Simulation summary

- RuSn2 [I4/mcm], -2% biaxial strain in the (110) plane: DFT (r2SCAN) mean atomic volume 19 Å³/atom [experiment: unstrained RuSn2 (I4/mcm): volume = 19.37 Å³/atom (diffraction)]
- Be3HgS2Te2 [Cm, No. 8]: DFT-PBEsol mean atomic volume 21 Å³/atom
- La3YO8 (lanthanum yttrium oxide) [Cm, No. 8]: DFT (r2SCAN) hole eff. mass (directional harmonic avg.) 2.371 m_0
- Al3Ir3Ti2HfMg3 [Imm2, No. 44]: DFT (r2SCAN) (remark: doubtful) hole eff. mass (directional harmonic avg.) 0.745 m_0
- AlGaNAs [P3m1, No. 156], external pressure of 6 GPa: DFT (r2SCAN) lattice constant a 3.509 Å, lattice parameter c 5.875 Å, crystal density 4.920 g/cm3, average nearest-neighbor distance ⟨dNN⟩ 2.029 Å, d_min(Al–first shell) 1.858 Å, maximum distance from Al to its first-shell neighbors 1.858 Å
- intermetallic MgPt2Al [P4/mmm, No. 123]: PET-OMAD-S (machine-learned potential) mean atomic volume 15 Å³/atom
- YHfB4 (yttrium hafnium boride) [Immm, No. 71]: hybrid DFT (HSE06) DOS within ~0.2 eV of EF 0.160 states/eV per atom
- ordered Mg0.5Cd0.5PtIn [P-4m2, No. 115], biaxial ε∥ = +1%, (001) plane: HSEsol (remark: doubtful) elastic strain energy 1.082 meV per atom
- Al2MgGeN4 [I-4, No. 82]: DFT (r2SCAN) mean atomic volume 11 Å³/atom
- ScZn2SbO6 [R3]: MACE-MPA-0 (machine-learned potential) compression modulus 159 GPa
- CrB-type YSi [Cmcm, No. 63], -0.8% strain applied along the [100] axis: DFT-PBEsol min. optical phonon freq. at Γ (imag. as negative) 152.9 cm^-1
- ordered In0.25Ga0.75Sb0.5As0.5 [Pmm2, No. 25]: SevenNet-0 (machine-learned potential) compression modulus 45 GPa
- InAgAt4 [I-4, No. 82], biaxial ε∥ = -1.6%, (001) plane: hybrid DFT (HSE06) computed energy gap 2.1 eV
- InGa6As5Sb2 [Imm2], at 3 GPa: HSEsol computed Eg (direct) 0.722 eV
- ordered HgSe0.8Te0.2 [R3m, No. 160]: DFT-PBEsol second-order elastic constant C44 12.10 GPa, Poisson's ratio from the Hill-averaged bulk and shear moduli 0.371, longitudinal sound velocity vl (polycrystalline) 2.900 km/s, polycrystalline transverse sound velocity 1.315 km/s, elastic-constant Debye temperature TD 142.2 K
- half-Heusler LiAlSn [F-43m]: hybrid DFT (HSE06) computed energy gap 0.4 eV